Calculated properties

Formula	Space group	Case	Method	Volume [Å³ per atom]	measured
double perovskite cesium sodium indium chloride	-	-	HSE	30.3	-
Pb2IrBiO6	R-3	-	SevenNet-l3i5 (machine-learned potential)	14.9	-
Ga$_{2}$AlP$_{2}$As	Cm	-	LDA	20.8	-
CaAl$_{2}$Bi$_{2}$	R$\bar{3}$m	-	GGA-PBEsol	29.9	-
RuCu	Pmma	-	SevenNet-l3i5 (machine-learned potential)	13.2	-
SrRu$_{2}$SiAs	I4mm	-	HISS	18.3	-
In$_{3}$AlAs$_{2}$Sb$_{2}$	P3m1	uniaxial strain ε = -2% along [0001]	PET-OMAD-S (machine-learned potential)	29.6	-
ZrNiCuAl	F-43m	-	TPSS	14.4	-
Ti$_{3}$Ta$_{2}$NbMn$_{3}$Ru$_{3}$	Cmm2	-	HSE	14.2	-
RbLiWO4	I-4	-	HSE	19.3	-
Ag$_{2}$ZnSiSSe$_{3}$	Cm	(100) in-plane biaxial strain of -0.8%	LDA	21.9	-
cadmium selenide	P2$_{1}$/m	at a pressure of 1.5 GPa	LDA	25.8	CdSe (P63mc) at ambient pressure: volume = 28.05 Å³/atom (diffraction)
Bi$_{2}$Sn$_{3}$P$_{6}$	R3m	-	r2SCAN+SOC	22.6	-
germanium(IV) chloride	C2/c	at a pressure of 3 GPa	rev-vdW-DF2	23.4	GeCl4 (P21/c) at ambient pressure: volume = 29.76 Å³/atom (193 K, diffraction)
Ba$_{6}$AlGaO$_{10}$	I$\bar{4}$2m	-	vdW-DF3-opt2	17.1	-
Ba$_{3}$HgN$_{2}$O	P4/mmm	-	HSE	23.1	-